FeIr3 (Pm-3m), Mo as a dilute alloying solute by DFT-r2SCAN (remark: it replaces Fe) -> heat of solution at saturation -0.31 eV, change of volume 3.2 Å³ per solute atom, solute moment 0.1 μB
C6H3N2SBr (P-1), vacant N site (Va_N), 2i Wyckoff site with reduced coordinates (0.31, 0.73, 0.94) by r2SCAN+rVV10 with HSE06 band edges -> zero phonon line (hole capture at charge -1) 2.56 eV, relaxation energy (hole capture at charge -1) 0.22 eV, mean phonon energy (hole capture at charge -1) 83 meV, classical barrier to nonradiative capture (hole capture at charge -1) 6.20 eV, emission peak if radiative (hole capture at charge -1) 2.34 eV, emission width at 300 K (hole capture at charge -1) 0.33 eV
FeCr2Te4 (001) (C2/m), terminated by Cr over Te by DFT-r2SCAN -> work function 3.9 eV
BaVN2 (010) (Cmce), terminated by Ba over N, from the bulk band edges by DFT-r2SCAN -> ionization energy 2.0 eV
Hf2Ga (I4/mcm), dilute Mn solute by DFT-r2SCAN (remark: it replaces Ga; with a chemical potential of -1.4 eV for the replaced atom) -> heat of solution from its element 0.21 eV
La2Pd3AuSn2 (10-11) (P3m1), terminated by Sn over La and, on the other side, terminated by La over Pd by DFT-r2SCAN -> mean surface energy 1.12 J/m², mean tensile surface stress averaged over directions 1.2 N/m
Tl3SbS3 (R3m), N on S's site, in the growth that favours it most by r2SCAN+rVV10 with HSE06 band edges (remark: further charges may be stable) -> formation energy with Fermi level at valence band top (charge +2) 2.27 eV, formation energy with Fermi level at valence band top (charge +1) 2.75 eV, formation energy with Fermi level at valence band top (charge -1) 4.22 eV
Sr2P6O17 (P21) by DFT-r2SCAN -> volume 13 Å³ per atom; vs measured: volume 12.90 Å³/atom (diffraction)
pyrite-type SiN2 (210), terminated by a half layer of N over a half layer of Si, a half layer of N, a half layer of N, a half layer of Si, a half layer of N and N, from the bulk band edges by DFT-HSE06 -> ionization energy 7.1 eV
ordered Hg0.5Zn0.5Te (100) (P-4m2), terminated by a half layer of ZnTe over HgTe by r2SCAN+rVV10 -> tensile surface stress averaged over directions 0.2 N/m
aragonite (calcium carbonate), interstitial O (O_i) by r2SCAN with HSE06 band edges -> emission width at 300 K (electron capture at charge -1) 1.05 eV
CaPt2Si2 (100) (P4/nmm), terminated by CaPt2Si2 over CaPt2Si2 by DFT-r2SCAN -> tensile surface stress averaged over directions 1.9 N/m
La2Mg4IrPd (Amm2), (010) surface, ending in La2Mg4IrPd over La2Mg4IrPd by DFT-r2SCAN -> surface energy 1.0 J/m²
Ti4TaN4 (001) (I4/m), terminated by Ti4TaN4 over Ti4TaN4 by DFT-r2SCAN -> outer atoms move out from slab middle (Ti) -0.13 Å, outer atoms move out from slab middle (N) 0.09 Å, outer atoms move out from slab middle (Ta) -0.06 Å
ordered ZnTe0.5Se0.5 (P3m1), vanadium substitutional on Zn, 1b site (1/3, 2/3, 0.47) by r2SCAN+rVV10 with HSE06 band edges -> transition level above valence band (+1/0) 0.68 eV, transition level below conduction band (+1/0) 0.82 eV
ordered Mg0.5Zn0.5Se (Pmc2_1), vanadium substitutional on Mg, growth conditions giving the lowest defect formation energy by r2SCAN+rVV10 with HSE06 band edges -> formation energy with Fermi level in mid gap 1.00 eV
Sr2Sn (Pnma), Na on Sr's site, site 4c at 0.15 0.25 0.57 by DFT-HSE06 -> transition level above valence band (0/-1) 0.01 eV, transition level below conduction band (0/-1) 0.58 eV
ordered GeSe0.875S0.125 (P-1), vacant S site (Va_S), growth conditions giving the lowest defect formation energy by r2SCAN+rVV10 with HSE06 band edges (remark: further charges may be stable) -> formation energy with Fermi level in mid gap 1.86 eV
Ti6PdAl3 (P21/m), neutral Ti vacancy, site 2e at 0.6 0.25 0.23, Ti-rich by DFT-r2SCAN -> unrelaxed formation energy 2.16 eV, change of net moment 1.1 μB
zinc-blende GaAs (F-43m), Cu on Ga's site next to Ga on As's site by DFT-r2SCAN (remark: Cu_Ga–Ga_As can rearrange into a lower defect) -> transition level above valence band (0/-1) 0.26 eV, transition level above valence band (-1/-2) 0.51 eV
Sr5Mo2N7 (P-1) by r2SCAN with HSE06 band edges (remark: only lower bounds) -> p type limit above valence band -0.35 eV, n type limit below conduction band -0.06 eV
BaIrO3 (barium iridate) (C2/c), neutral vacant O site (Va_O), at (0.28, 0.24, 0.74), Wyckoff 8f, μ_O at the O-rich limit by DFT-r2SCAN -> formation energy 2.8 eV
Ba4Cr2US9 (10-10) (P321), terminated by S over a half layer of S and Ba by r2SCAN+rVV10 -> computed gap at face 0.56 eV
NbRh (100) (P4/mmm), terminated by Rh over Nb and, on the other side, terminated by Nb over Rh by DFT-r2SCAN -> mean surface energy 2.60 J/m², mean tensile surface stress averaged over directions 1.5 N/m
hexagonal lanthanum oxide (P-3m1), pair made of a Ge substitutional on La and a F substitutional on O (Ge_La–F_O) by DFT-r2SCAN (remark: the host may rearrange around F_O–Ge_La(-2)) -> metastable transition level above valence band (-1/-2) 3.33 eV, metastable transition level above valence band (-2/-3) 3.84 eV
Sr4Mn3O10 (001) (Cmce), terminated by a half layer of O over SrMnO2, from the bulk band edges by r2SCAN+U -> ionization energy 6.4 eV
Sn(PF6)F (P1), S substitutional on F (S_F), at (0.03, 0.95, 0.43), Wyckoff 1a by r2SCAN+rVV10 with HSE06 band edges (remark: further charges may be stable) -> transition level above valence band (0/-1) 2.38 eV, transition level below conduction band (0/-1) 3.86 eV
TlCu6S4 (102) (I4/mmm), terminated by S over S and 4 Cu by DFT-r2SCAN -> work function 5.3 eV
Li2Tm3Ge3 (100) (Cmcm), terminated by Li2Tm3Ge3 over Li2Tm3Ge3 by DFT-r2SCAN -> outer atoms move out from slab middle (Li) 0.40 Å
AgAlSiSe4 (I-4), F on Se's site, in the growth that favours it most by r2SCAN+rVV10 with HSE06 band edges -> formation energy with Fermi level in mid gap 2.06 eV
InP (indium phosphide), pair made of a Mg substitutional on In and a C substitutional on P (Mg_In–C_P) by DFT-HSE06 (remark: shallow levels aren't counted) -> lowest stable charge -2 e
defect chalcopyrite ZnGa2S4 (I-4), Zn on Ga's site, site 2b at 0 0 0.5 by r2SCAN with HSE06 band edges (remark: further charges may be stable) -> transition level above valence band (0/-1) 0.74 eV, transition level below conduction band (0/-1) 2.80 eV